DFT results

| crystal | symmetry | case | measured | method | remark | result |
|---|---|---|---|---|---|---|
| HfTiN2 | Pmmn | (010) surface, 4.4 Å film | - | rev-vdW-DF2 | - | work function Φ 2.90 eV |
| Ba₂O₆ReW | Fm3̄m | neutral barium vacancy (V_Ba), 30-atom simulation cell | - | PBEsol | - | average DOS within approximately ±0.4 eV of the Fermi level 0.379 states/eV per atom |
| N₈Si₃Sn₃ | Pm | germanium dopant on a silicon site (Ge_Si) (site 2 of 3), 1 in every 6 substituted | - | r²SCAN | - | lattice parameter along the a axis 8.240 Å; lattice parameter b 3.161 Å; lattice parameter c 8.323 Å; average of the 4 shortest interatomic distances from the doping site 1.889 Å; change in cell volume per atom 1.686 % |
| RuSn₂ | I4/mcm | - | - | PBEsol | - | formation energy from the elements -0.19 eV/atom |
| Sc2Ge2SeS4 | P3m1 | - | - | SCAN | - | orientationally averaged effective hole mass (harmonic average) 0.455 m0 |
| Al₄In₂S₂Se₃Te | - | nanosheet | - | PBEsol | doubtful: the cell and its end members may not have kept one structure | E_mix (reference: In₆TeSe₃S₂ and Al₆TeSe₃S₂ sheets of the same type) -16.11 meV atom⁻¹ |
| Pb₂STe(112̄0) surface | R3̄m | 8.7 Å thin film | - | WC | doubtful: it includes the strain energy of another functional's geometry | E_surf 0.33 J/m^2 |
| CdNiSe₂(112̄0) surface | R3m | 8.2 Å thin film | - | r²SCAN | - | magnetization M 0.24 μB per atom |
| YRh2 | Fd-3m | - | a = 7.498 Å (MgCu2 type (C15)) | PBEsol | - | lattice parameter along the a axis 7.441 Å |
| lithium calcium germanate(1 0 0) surface | I4̄2m | 12.8 Å thin film | - | HSE06@PBE | - | calculated lowest direct bandgap 5.337 eV |
| Cu₂LaSn₂(1 0 0) surface | P4/nmm | 4.5 Å thin film | - | LDA | doubtful | average DOS within approximately ±0.2 eV of the Fermi level 0.363 states/eV per atom |
| CdS₂Zn | P3m1 | - | - | PBE | - | volume per atom 23.2 Å3/atom |
| Cu₂Sb₂Se₅ | P3̄m1 | nanosheet, 1L nanosheet | - | PBE+D3(BJ) | - | cleavage energy E_cl 0.47 J/m^2 |
| C15 V₂Zr | - | - | - | LAK | doubtful | average DOS within approximately ±0.4 eV of the Fermi level 2.076 states/eV per atom |
| CFeSe₃ | R3̄c | aluminum dopant on a carbon site (Al_C), 1 in every 6 substituted | - | PET-OMat-S (machine-learned potential) | - | energy of substitution -3.29 eV |
| AlAsGaN(112̄0) surface | R3m | 3.5 Å thin film | - | PW91 | - | calculated lowest direct bandgap 2.204 eV |
| Si | Ia-3 | - | volume = 18.26 Å³/atom (diffraction) | PBE | - | volume per atom 18.5 Å3/atom |
| Al₁₂NbTaTi₂ | Pmmm | neutral aluminum vacancy (V_Al) (site 1 of 6), 32-atom simulation cell | - | PBEsol | - | average DOS within approximately ±0.4 eV of the Fermi level 0.446 states/eV per atom |
| silicon dioxide | P1 | nitrogen dopant on an oxygen site (N_O) (site 5 of 8), 12.5% N doping | - | PBEsol+D3(BJ) | - | net μ_spin per cell 1 μB; largest local spin magnetic moment μ_spin 0.276 μB |
| WVO4 | P21 | - | - | r²SCAN | - | volume per atom 10.4 Å3/atom |
| rubidium fluoride | - | slab model of the (001) surface, roughly 11 Å in thickness, outermost Rb sites occupied by K | - | HSE06 | - | IP 7.63 eV |
| AlInSb₂(112̄0) surface | P3m1 | 6.7 Å thin film | - | PBEsol | - | CBM depth below vacuum 4.52 eV |
| byströmite (magnesium antimonate) | - | neutral magnesium vacancy (V_Mg), 36-atom simulation cell, with respect to the elemental phases | - | LDA | doubtful: it includes the strain energy of another functional's geometry | formation enthalpy 10.59 eV |
| zinc-blende gallium(III) arsenide(1 1 0) surface | F4̄3m | 10.0 Å thin film | ionisation energy = 5.5 eV (zinc blende, single crystal, (110) face, cleaved in UHV) | HSE03 | - | IP 5.23 eV |